First-principles data

Compound	Space group	System	Functional	Remark	Result	experimental value
F3 Li1 V1	No. 148	-	mBJ	-	magnetization M 0.00 Bohr magnetons per atom	-
Ag5 Cu1 Sn2	No. 6	-1.5% uniaxial strain along [100]	PBE	-	unit-cell parameter a 5.072 Å; unit-cell parameter b 4.823 Å; lattice parameter c 6.081 Å; ρ 9.379 g/cm³; nearest-neighbor distance averaged over all atoms 2.890 Å; minimum distance from Sn to its nearest neighbors 2.854 Å	-
Ga1 In1 O6 Sc2	No. 146	-	HSE06	-	calculated Eg 4.74 eV	-
Cs1 Cu2 F3	No. 63	-	WC	-	E_f -1.56 eV/atom	-
Co4 Lu1 Y1	No. 216	no spin	WC	-	average DOS within approximately ±0.2 eV of the Fermi level 1.330 states/eV per atom	-
MgZnSn2O6	R3	-	PBE0@PBE	-	calculated Eg^dir 4.656 eV	-
Al2 N1 P1	No. 156	-	optB88-vdW	without LO-TO splitting	highest phonon wavenumber at q = 0 (without LO–TO splitting) 623 cm⁻¹	-
Bi2 Mn3 Zr3	No. 155	no spin	r2SCAN	doubtful: it includes the strain energy of another functional's geometry	total energy relative to the ferromagnetically initialized calculation 1031 meV per Mn atom	-
Re2 S1 Te3	No. 164	-	LDA	-	average DOS within approximately ±0.4 eV of the Fermi level 0.708 states/eV per atom	-
As4 S3 Se3	-	nanosheet, +2% uniaxial strain along a shortest lattice vector	PBEsol	doubtful: it relaxed to a cell whose proportions differ from the given one's by over 8%	electron band mass 0.92 m_0	-
Si2CrMo2N5	R3m	-	PET-OMat-S (machine-learned potential)	not the ground state	lowest ω_opt(Γ) (< 0 if imaginary) -71.96 cm⁻¹	-
Cd2 Mg2 Se1 Te3	No. 5	-0.5% biaxial strain in the (001) plane	PW91	-	hole conductivity effective mass (directional harmonic mean) 0.304 m_0	-
Al1 Ga1 N2	No. 115	-	PW91	-	calculated Eg^dir 2.796 eV	-
As3 O14 P1 Si2	No. 1	+2% biaxial strain in the (001) plane, other dimensions held	RPBE	-	hole conductivity effective mass (directional harmonic mean) 2.557 m_0	-
NaCl-type SrSe	-	-2.4% uniaxial strain along [001]	GW (G0W0 from PBE)	-	calculated Eg 3.35 eV	unstrained SrSe (NaCl type, Fm-3m): optical gap = 3.73 eV (300 K, absorption edge)
Ni1 Ru2	No. 67	on the lattice of Fe2Ni	LDA	-	calculated Eg 0.00 eV	-
Mg2 O6 Si1 Ti1	No. 146	-3.6% uniaxial strain along [0001], other dimensions held	MACE-MPA-0 (machine-learned potential)	-	strain energy 11.73 meV atom⁻¹; axial stress under uniaxial loading (tensile positive) -10.87 GPa	-
gamma-Ge₃N₄	-	-	PBE	-	atomic volume 10.3 Å^3/atom	-
La2ScAlO6	P4/mmm	-	WC	-	calculated Eg^dir 2.843 eV	-
SnSiO4	P-3m1	-	SCAN	doubtful: it includes the strain energy of another functional's geometry	E_f -2.04 eV/atom	-
Br1 P1 Ti1	No. 156	-	MACE-MPA-0+D3(BJ) (machine-learned potential)	-	lowest ω_opt(Γ) (< 0 if imaginary) 115.9 cm⁻¹	-
HgSnN2	R3m	-1.2% uniaxial strain along [11-20]	PBEsol	-	unit-cell parameter a 3.577 Å; lattice parameter c 17.71 Å; ρ 8.898 g/cm³; nearest-neighbor distance averaged over all atoms 2.102 Å; minimum distance from N to its nearest neighbors 2.019 Å; distance from N to its farthest first-shell neighbor 2.363 Å	-
ZrTiS4	Pmmn	-	r2SCAN	-	electron band mass 1.23 m_0	-
Fe1 Pd3	No. 12	-	PW91	-	magnetization M 0.99 Bohr magnetons per atom	Fe1 Pd3 (Cu3Au type (L1_2), Pm-3m): saturation moment per atom = 0.975 μB
Li1 S1 Sc1 Te1	No. 25	-	PET-OMAD-S (machine-learned potential)	-	lowest ω_opt(Γ) (< 0 if imaginary) 79.55 cm⁻¹	-
M'-type LuTaO₄	-	+1% uniaxial strain along [010]	PBEsol	-	hole conductivity effective mass (directional harmonic mean) 2.072 m_0; strain energy 0.300 meV atom⁻¹; axial stress under uniaxial loading (tensile positive) 1.085 GPa	-
Co1 Fe1 Ni1 Pt1	No. 47	-	PBEsol	-	average DOS within approximately ±0.2 eV of the Fermi level 0.729 states/eV per atom; mean carrier speed at the Fermi energy 3.666 10⁵ m/s; spin polarisation near the Fermi level -39.94 %; maximum local spin moment 2.847 μ_B	-
InAlPAs	R3m	-	HSE06@PBE	-	calculated Eg^dir 1.540 eV	-
Cs2 I6 Pb1 Sn1	No. 26	+1.5% biaxial strain in the (001) plane, other dimensions held	HSE06@PBE	-	calculated Eg 2.68 eV	CsPb0.5Sn0.5I3 (alloy, Pnma): band gap = 1.34 eV (film, optical absorption)
Br2 Cl1 Tl3	No. 187	+2.4% biaxial strain in the (0001) plane	PET-MAD-S 1.6 (machine-learned potential)	-	atomic volume 36.8 Å^3/atom	-
Al1 Co1 Cu1 Hf1	No. 25	-	r2SCAN	-	atomic volume 14.3 Å^3/atom	-
L10 TiGa	-	-	SevenNet-0 (machine-learned potential)	-	lowest ω_opt(Γ) (< 0 if imaginary) 169.0 cm⁻¹	-